r2SCAN gives orthorhombic SnGe₃Te₄ (#47) (under an applied pressure of 1 GPa) a volume of 28 A^3/atom.
r2SCAN predicts that trigonal Ti₃TaMg₂C₂ (#156) has a volume of 15 A^3/atom.
SevenNet-l3i5+D3(BJ) (machine-learned potential) predicts that triclinic C₂₂H₂₄O₄ (#2) has a volume of 9 A^3/atom.
MEAM (force field) predicts that monoclinic Mn₅Fe (#8) has a volume of 12 A^3/atom.
PET-OMAD-S (machine-learned potential) gives monoclinic CoPSe (#14) (under an applied pressure of 12 GPa) a volume of 13 A^3/atom.
Stillinger-Weber (force field) predicts that rhombohedral Zn₂STe (#160) has a volume of 24 A^3/atom.
When Li2MoO4 (R-3) is measured, the volume is 13.49 Å³/atom (150 K, diffraction). PET-OMAD-S (machine-learned potential) predicts that cubic Li₂MoO₄ (#227) has a volume of 11 A^3/atom.
PBEsol gives KTmO2 (R-3m) a volume of 15 A^3/atom.
PET-OMAD-S (machine-learned potential) gives monoclinic Y₂FeCoGe₄ (#5) (+2.25% biaxial strain parallel to (001)) a volume of 18 A^3/atom.
PET-MAD-S 1.6 (machine-learned potential) predicts that orthorhombic Hf₄Ag₃PdCu₄ (#65) has a volume of 17 A^3/atom.
PET-OMAD-S (machine-learned potential) gives cubic Be₃HgS₄ (#215) a volume of 17 A^3/atom.
In experiments on P (Cmce) at ambient pressure, the volume is 19.03 Å³/atom (293 K, diffraction). r²SCAN+D3(BJ) predicts that cubic P (#205) (under an applied pressure of 3 GPa) has a volume of 14 A^3/atom.
SOGGA gives orthorhombic Ag₂Cu₄Ir (#44) a volume of 13 A^3/atom.
EAM (force field) predicts that tetragonal Zr₄PdNi (#97) has a volume of 20 A^3/atom.
LDA gives tetragonal RuCuAl₃ (#107) a volume of 13 A^3/atom.
PET-OMat-S (machine-learned potential) predicts that monoclinic W₅Te₈ (#12) (+0.75% uniaxial strain parallel to [001]) has a volume of 24 A^3/atom.
PBEsol gives Ta2TiSiC4 (P3m1) (P3m1 order with 10% unlike pairs) a volume of 13 A^3/atom.
PBEsol gives monoclinic Cd₂Sn₃O₈ (#12) a volume of 14 A^3/atom.
PBEsol gives tetragonal La₅Cd₂Sn (#140) (-3.6% biaxial strain parallel to (001)) a volume of 30 A^3/atom.
Measurements on unstrained Ti3Al (P63/mmc) find a volume of 16.72 Å³/atom (300 K, diffraction). SevenNet-0 (machine-learned potential) predicts that D019 Ti₃Al (-2.4% biaxial strain parallel to (101̄0)) has a volume of 16 A^3/atom.
r2SCAN predicts that triclinic Ta₄Nb₇ (#2) (-0.5% biaxial strain parallel to (001)) has a volume of 18 A^3/atom.
PBEsol gives HfTiIr4Zn2 (I-4m2) a volume of 15 A^3/atom.
PET-OMAD-S (machine-learned potential) gives monoclinic TlInSe (#12) (+0.5% biaxial strain parallel to (001)) a volume of 29 A^3/atom.
HSE06+D3(BJ) gives NbSn2Se2S4 (C2/m) (-0.75% biaxial strain in the (001) plane) a volume of 22 A^3/atom.
In experiments on Ge (Fd-3m), the volume is 22.64 Å³/atom (298 K, diffraction). BLYP gives 4H-Ge a volume of 26 A^3/atom.
MS-B86bl predicts that orthorhombic Nb₄Ga₃Al (#25) has a volume of 17 A^3/atom.
r2SCAN predicts that orthorhombic Cu₂CdTiSe₄ (#42) has a volume of 23 A^3/atom.
HSE06+D3 predicts that hexagonal GaAlSe₂ (#187) (-2% biaxial strain parallel to (0001)) has a volume of 24 A^3/atom.
r2SCAN gives rhombohedral FeCu₂Au (#166) a volume of 14 A^3/atom.
In experiments on Ba2CaCu2Tl2O8 (I4/mmm) at ambient pressure, the volume is 14.52 Å³/atom (diffraction). PBEsol gives Tl-2212 (Ba₂CaCu₂Tl₂O₈) (under an applied pressure of 4 GPa) a volume of 14 A^3/atom.
PBEsol predicts that Sb2Se (C2/m) has a volume of 30 A^3/atom.
r2SCAN predicts that tetragonal La₂NiCu (#123) has a volume of 23 A^3/atom.